Computed values

Within PBEsol, Sb at the As position in famatinite-type Cu₃AsSe₄ (substituted fraction x = 1/4) is found to have a cell parameter a of 5.561 Å, a lattice parameter c of 11.04 Å, an average distance from the dopant site to its 4 nearest neighbors of 2.604 Å and a volumetric strain based on volume per atom of 1.350 %.
Within HSE06, Sc6AlInN8 in P2 (remark: doubtful: it includes the strain energy of another functional's geometry) is found to have a ΔE_mix vs. P2/c Sc₃InN₄ and P2/c Sc₃AlN₄ of 14.63 meV per atom.
The (001) surface of VO2 in Pnma (8.4 Å film) was studied in PBEsol, where its largest single-site spin moment (m_max) equals 1.110 μ_B.
As measured, BN (P-6m2) has an optical gap of 6.04 eV (deep-UV cryogenic micro-photoluminescence of the exciton). Within HSE06, BN in P-6m2 is found to have a calculated energy gap of 5.6 eV.
Experimentally, GaSe (phase not stated) has a formation enthalpy of -161.2 kJ/mol. 2H β-GaSe was studied in r2SCAN+D3(BJ) (remark: doubtful: it includes the strain energy of another functional's geometry), where its formation energy per atom equals -0.7 eV per atom.
A two-dimensional crystal of Sb₂Te₃ in #166 (2L) was studied in revPBE+D3, where its energy of cleavage equals 0.4 J m⁻².
BaSr3F8 in Pm-3m was studied in LDA, where its mean atomic volume equals 16 Å3/atom.
Within rev-vdW-DF2, Ga at the Cd position (next to 6 Se) in Sn₂Cd₂SSe₃ in #6 (dopant: Ga, 25%) is found to have a cell parameter a of 4.108 Å, a unit-cell edge length b of 4.135 Å, a lattice parameter c of 11.52 Å, an average distance from the dopant site to its 6 nearest neighbors of 2.869 Å and a volumetric strain based on volume per atom of -0.503 %.
In₂GaAl₃N₆ in #157 was studied in LDA, where its mean atomic volume equals 12 Å3/atom.
Ni at the Co position in ordered Ta₀.₅Nb₀.₅Co₂ in #216 (substituted fraction x = 1/16) was studied in SevenNet-l3i5 (machine-learned potential), where its substitution energy E_sub equals -0.1 eV.
Within vdW-DF-C09, the (111) surface of MnCo3 in Pm-3m (5.9 Å film) (remark: doubtful) is found to have an electron work function of 5.0 eV.
Within PBEsol, the (11-20) surface of ferroelectric LiNbO3 in R3c (10.3 Å film) is found to have a mean nearest-neighbour distance of 1.877 Å, a vertical distance between the film's topmost and bottommost nuclei of 9.611 Å and a smallest interatomic separation of 1.766 Å.
Within PBE+D3, In₃Sb₃SeTe₂S₆ in #8 is found to have a mean atomic volume of 26 Å3/atom.
Within SevenNet-l3i5 (machine-learned potential), Ta₂Te in #129 (remark: doubtful: it includes the strain energy of another functional's geometry) is found to have a formation energy per atom of -0.2 eV per atom.
The (100) surface of BaFe2PAs in I4mm (3.8 Å film) was studied in WC (remark: doubtful), where its EA equals 4.0 eV.
The (11-20) surface of Pb3CdS4 in R-3m (4.2 Å film) was studied in PET-OMat-S (machine-learned potential), where its specific surface energy equals 0.1 J m⁻².
AlGaCO in #6 was studied in MACE-MPA-0 (machine-learned potential) (remark: doubtful: it includes the strain energy of another functional's geometry), where its ΔE_mix vs. R3m Ga₂CO and R3m Al₂CO equals -34.96 meV per atom.
Within PBEsol, Ga₂AlPAs₂ in #44 is found to have a CBM effective mass of 0.07 mₑ.
Within PBE+D3(BJ), a two-dimensional crystal of ordered In₀.₂₅Ga₀.₇₅Se in #8 (2L) (remark: doubtful) is found to have an ionization potential of 5.4 eV.
Hf₃ZrTi₂N₆ in #6 was studied in PBE, where its cell parameter a equals 5.466 Å, its unit-cell edge length b equals 3.161 Å and its lattice parameter c equals 7.729 Å.
HgGaAlO₄ in #160 was studied in MACE-MPA-0 (machine-learned potential) (remark: without LO-TO splitting), where its highest optical phonon frequency at Γ equals 633 1/cm.
Within rev-vdW-DF2, a two-dimensional crystal of Ta₂PdS₆ in #12 (2L) is found to have a mean nearest-neighbour distance of 2.411 Å, a thickness between the outermost atoms of 9.519 Å and an average spacing between adjacent layers of 5.862 Å.
A two-dimensional crystal of CdCl₂ in #115 (4L) was studied in LDA, where its ionization potential equals 8.0 eV.
A two-dimensional crystal of ordered W₀.₅Mo₀.₅Se₂ in #12 (1-layer) was studied in PET-OMAD-S+D3(BJ) (machine-learned potential), where its formation energy per atom equals -0.5 eV per atom.